First-principles data

tetragonal TiCu₂Ge (space group P4/mmm) was studied in r2SCAN meta-GGA, where its ΔE_f equals -0.25 eV atom⁻¹.
hexagonal perovskite Ba₅Ta₄O₁₅ was studied in GGA-PBEsol, where its ΔE_f equals -3.12 eV atom⁻¹.
Within DFT-LDA, SnTe (space group Pnma) (remark: doubtful: it includes the strain energy of another functional's geometry) is found to have a ΔE_f of -0.23 eV atom⁻¹. In experiments on SnTe (Fm-3m), the formation enthalpy is -60.67 kJ/mol (298 K, mass spectrometry of the vapour).
Nb5MoC6 (space group P-62m) was studied in OFR2, where its ΔE_f equals -0.28 eV atom⁻¹.
orthorhombic MnFeB₃ (space group Cmcm) was studied in r2SCAN meta-GGA, where its ΔE_f equals -0.27 eV atom⁻¹.
tetragonal Mg₄NbPd₅ (space group P4/mmm) was studied in HSE06 hybrid DFT (remark: doubtful: it includes the strain energy of another functional's geometry), where its ΔE_f equals -0.74 eV atom⁻¹.
Within r2SCAN+D3(BJ)+SOC, Cs5HBr4 (space group I4/mmm) (remark: doubtful: it includes the strain energy of another functional's geometry) is found to have a ΔE_f of -1.78 eV atom⁻¹.
Within PET-MAD-S 1.6+D3(BJ) (machine-learned potential), monoclinic Hf₂Ti₂SnS₁₀ (space group C2/m) is found to have a ΔE_f of -1.50 eV atom⁻¹.
orthorhombic TaRhP (space group Pnma) was studied in GGA-PBEsol, where its ΔE_f equals -0.89 eV atom⁻¹.
tetragonal PtZn₈ (space group I4/mmm) was studied in GGA-PBEsol, where its ΔE_f equals -0.14 eV atom⁻¹.
Within GGA-PBEsol, orthorhombic Al₅P₂AsSb₂ (space group Imm2) is found to have a ΔE_f of -0.32 eV atom⁻¹.
Within GGA-PBEsol, monoclinic VMo₄ (space group C2/m) is found to have a ΔE_f of -0.08 eV atom⁻¹.
Within GGA-PBEsol, monoclinic Pb₄Sn₂Te₅Se (space group C2/m) is found to have a ΔE_f of -0.36 eV atom⁻¹.
Within r2SCAN+SOC, YTiNbIr2 (space group I-4m2) is found to have a ΔE_f of -0.81 eV atom⁻¹.
Within RPA@r2SCAN, tetragonal Mo₅WSi₂ (space group P4̄m2) is found to have a ΔE_f of -0.24 eV atom⁻¹.
Within GGA-PBEsol, tetragonal VNi₁₂Sb₃ (space group P4/mmm) is found to have a ΔE_f of -0.18 eV atom⁻¹.
Within r2SCAN+D3(BJ), an isolated sheet of monoclinic NbPdTe₂ (space group P2₁/c) (layer number N = 1) is found to have a ΔE_f of -0.38 eV atom⁻¹.
Within TM, rhombohedral MgZn₆O₇ (space group R3m) (remark: doubtful: it includes the strain energy of another functional's geometry) is found to have a ΔE_f of -1.60 eV atom⁻¹.
Within r2SCAN meta-GGA, Sr4Pt2Cd6AlGa7 (space group I-42m) is found to have a ΔE_f of -0.43 eV atom⁻¹.
Within GGA-PBEsol, orthorhombic Ti₂CoNiSi₂ (space group Pmc2₁) is found to have a ΔE_f of -0.90 eV atom⁻¹.
Within HSE06 hybrid DFT, LaLuO3 (space group R-3) is found to have a ΔE_f of -3.60 eV atom⁻¹.
rhombohedral IrCo₂NiGa₄ (space group R3̄m) was studied in r2SCAN+rVV10 (remark: doubtful: it includes the strain energy of another functional's geometry), where its ΔE_f equals -0.32 eV atom⁻¹.
Within PET-OMat-S (machine-learned potential), tetragonal MgTiNi₂Bi₂ (space group I4̄2d) is found to have a ΔE_f of -0.25 eV atom⁻¹.
ZrFe4Si2 (space group P42/mnm) was studied in PET-OMat-S (machine-learned potential), where its ΔE_f equals -0.51 eV atom⁻¹.
Within SCAN+rVV10, tetragonal NiGa₃ (space group P4₂/mnm) (remark: doubtful: it includes the strain energy of another functional's geometry) is found to have a ΔE_f of -0.20 eV atom⁻¹.
tetragonal ScRu₄Sn₆ (space group I4̄2m) was studied in PET-OMAD-S (machine-learned potential), where its ΔE_f equals -0.28 eV atom⁻¹.
Within rVV10, trigonal TiSnPtSe₆ (space group P312) is found to have a ΔE_f of -0.51 eV atom⁻¹.
Within HSE06 hybrid DFT, orthorhombic LiMgInO₃ (space group Imm2) is found to have a ΔE_f of -2.14 eV atom⁻¹.
Within MACE-MPA-0+D3(BJ) (machine-learned potential), cubic Y₃ScRh₄Te₄ (space group P4̄3m) is found to have a ΔE_f of -1.11 eV atom⁻¹.
triclinic Ba₂SiGeTe₆ (space group P1) was studied in GGA-PBEsol, where its ΔE_f equals -0.69 eV atom⁻¹.
Zr3Ti2O5 (space group C2/m) was studied in MACE-MPA-0 (machine-learned potential), where its ΔE_f equals -2.55 eV atom⁻¹.
Within GGA-PBEsol, cubic Rb₂ReCl₆ (space group Fm3̄m) (remark: not the ground state) is found to have a ΔE_f of -1.37 eV atom⁻¹.